Simulation summary

compound, symmetry, system, functional, calculated smallest direct gap [eV], measured
ordered Ga0.75In0.25N, #38, -, HSE06@PBE, 1.926, "Ga0.75In0.25N (alloy, P63mc): band gap 2.55 eV (film, 105 nm, 295 K, optical transmission)"
Cd2SrAs2, #164, "biaxial ε∥ = +2.4%, (0001) plane", PBE+D3, 0.189, -
ordered Mg0.5Zn0.5O, #156, -, PBEsol, 1.310, "Mg0.5Zn0.5O (alloy, P63mc): band gap 4.5 eV (film)"
rosiaite-type lead metaantimonate, -, -, HSE06, 3.597, -
AgCuS, Cmcm, "+2.4% uniaxial strain along [100], other dimensions held", HSEsol, 1.263, "unstrained AgCuS (room-temperature orthorhombic (beta), Cmc21): band gap 0.9 eV (optical diffuse reflectance)"
Sn3ZrO8, #121, -, PBE0@PBE, 4.319, -
1:2 ordered perovskite barium magnesium niobate, -, under uniaxial strain of -2.4% in the [0001] direction, PBEsol, 2.959, -
ordered Si0.5Sn0.5, #186, at a pressure of 2 GPa, HSE06@PBE, 1.039, -